{"formula": "Sr2ScAuO6", "sg": "#225", "case": "at 6 GPa", "xc": "DFT-HSE06", "remark": "doubtful", "hole conductivity effective mass (directional harmonic mean) [m₀]": 2.402}
{"formula": "Cr3Mo3Si2", "sg": "#148", "case": "at 5 GPa", "xc": "DFT-PBEsol", "calculated band gap Eg [eV]": 0.0}
{"formula": "Tl4Bi3Sb", "sg": "#139", "xc": "DFT-HSE06", "V/N [Å³/atom]": 31}
{"formula": "Zr2Ti2Ag", "sg": "#65", "xc": "DFT (LDA)", "calculated band gap Eg [eV]": 0.0}
{"formula": "PdSe2", "sg": "#58", "xc": "PET-OMat-S (machine-learned potential)", "V/N [Å³/atom]": 21, "experimental value": "PdSe2 (Pbca): volume 21.20 Å³/atom (diffraction)"}
{"formula": "AgMnSnSe4", "sg": "#74", "xc": "PET-OMat-S (machine-learned potential)", "Hill-averaged shear modulus GH [GPa]": 17.32, "Hill-averaged Young's modulus [GPa]": 45.76, "VRH Poisson's ratio": 0.321, "isotropic aggregate VP [km/s]": 3.361, "transverse acoustic velocity vT in polycrystalline form [km/s]": 1.727, "ΘD (elastic) [K]": 198.6}
{"formula": "LiIn3P2Te2", "sg": "P-4m2", "xc": "SevenNet-l3i5 (machine-learned potential)", "bulk modulus K [GPa]": 32}
{"formula": "ScHfAs", "sg": "P4/nmm", "case": "on the lattice of ScHfSb", "xc": "DFT-r2SCAN", "bulk modulus K [GPa]": 57}
{"formula": "ScCu2GeP", "sg": "#107", "case": "on the lattice of YCu2GeP", "xc": "DFT-PBEsol", "nearest-neighbor distance averaged over all atoms [angstrom]": 2.476, "⟨d⟩ from the Sc site to its 16 NNs [angstrom]": 3.105}
{"formula": "CdCuZn2O4", "sg": "#10", "case": "at 8 GPa", "xc": "DFT-PBEsol", "V/N [Å³/atom]": 10}
{"formula": "CdSnMg2O4", "sg": "#25", "xc": "DFT-PBEsol", "remark": "doubtful: the gap is so narrow that the bands may be crossed or inverted", "calculated band gap Eg [eV]": 0.1}
{"formula": "Ag9Li", "sg": "P4/m", "xc": "SevenNet-0 (machine-learned potential)", "remark": "without LO-TO splitting", "highest-frequency Γ mode without LO–TO splitting [cm⁻¹]": 272}
{"formula": "CsKP3", "sg": "#69", "xc": "DFT-r2SCAN", "remark": "doubtful", "electron effective mass [m₀]": 0.61}
{"formula": "Ti3Pt3Si2Ge", "sg": "#174", "xc": "DFT-PBEsol", "heat of formation [eV atom⁻¹]": -1.0}
{"formula": "S", "sg": "P21/c", "case": "-3.6% biaxial strain in the (100) plane", "xc": "HSE03", "calculated band gap Eg [eV]": 3.0, "experimental value": "unstrained S (Fddd): band gap 2.5 eV"}
{"formula": "SrPd2O6", "sg": "#162", "xc": "TM", "near-Fermi-level density of states (DOS, window half-width ≈ 0.2 eV) [states/eV per atom]": 1.101}
{"formula": "C4H10N4O2", "sg": "#14", "case": "+3.6% shear strain between [010] and [001]", "xc": "HSE06+BSE", "binding energy of the lowest Q = 0 exciton [eV]": 1.439, "lowest optically allowed excitonic transition energy [eV]": 4.886, "index of refraction n at a wavelength of 589 nm accounting for electron-hole attraction": 1.763}
{"formula": "Co3PdPt2", "sg": "#38", "case": "on the lattice of Co3PdNi2", "xc": "DFT-PBEsol", "magnetic moment [μB per atom]": 1.1}
{"formula": "AgIn2Br7", "sg": "R-3m", "xc": "DFT-PBEsol", "V/N [Å³/atom]": 29}
{"formula": "K2TiBr6", "sg": "#87", "xc": "HSEsol", "calculated band gap Eg [eV]": 2.7}
{"formula": "InAl2B2Sb4P", "sg": "#44", "xc": "optPBE-vdW", "electron effective mass [m₀]": 0.20}
{"formula": "Li3UO4", "sg": "#65", "xc": "DFT-PBEsol", "remark": "doubtful", "calculated band gap Eg [eV]": 0.0}
{"formula": "beta-WB", "sg": "#63", "case": "+2.4% biaxial strain in the (001) plane, other dimensions held", "xc": "DFT-PBEsol", "near-Fermi-level density of states (DOS, window half-width ≈ 0.2 eV) [states/eV per atom]": 0.445, "mean Fermi velocity ⟨vF⟩ [10⁵ m/s]": 6.185, "E_strain [meV/atom]": 28.52, "mean in-plane stress σ∥ (positive = tensile) [GPa]": 17.33}
{"formula": "La2PdCuSi4", "sg": "#38", "xc": "DFT-r2SCAN", "V/N [Å³/atom]": 19}
{"formula": "Cd8SeTe7", "sg": "#25", "xc": "SCAN+rVV10", "calculated minimum direct band gap [eV]": 0.859}
{"formula": "RhCo4", "sg": "I4/m", "xc": "DFT-r2SCAN", "magnetic moment [μB per atom]": 1.7}
{"formula": "Fe9CoPt2", "sg": "C2/m", "xc": "WC", "near-Fermi-level density of states (DOS, window half-width ≈ 0.4 eV) [states/eV per atom]": 0.768, "degree of spin polarisation around EF [%]": -51.12, "largest local spin magnetic moment μ_spin [μ_B]": 2.741}
{"formula": "Ca5Bi2O2", "sg": "#123", "xc": "evGW0@r2SCAN", "calculated band gap Eg [eV]": 2.1}
{"formula": "MoWB", "sg": "#127", "xc": "DFT-r2SCAN", "V/N [Å³/atom]": 12}
{"formula": "Mn3FeZn2Al2", "sg": "#69", "xc": "PBEsol+SOC", "near-Fermi-level density of states (DOS, window half-width ≈ 0.2 eV) [states/eV per atom]": 0.586, "largest local spin magnetic moment μ_spin [μ_B]": 2.548, "highest atom-resolved orbital moment mL in absolute value [μ_B]": 0.059}
{"formula": "Zn4InGaO7", "sg": "#194", "xc": "RS-DDH", "calculated band gap Eg [eV]": 3.1, "experimental value": "Zn4InGaO7 (amorphous): optical gap 2.85 eV (298 K, nominal target composition, film Zn content differs, Tauc plot)"}
{"formula": "Sc2Ti2Ni7Pd5", "sg": "#121", "xc": "DFT-PBEsol", "calculated band gap Eg [eV]": 0.0}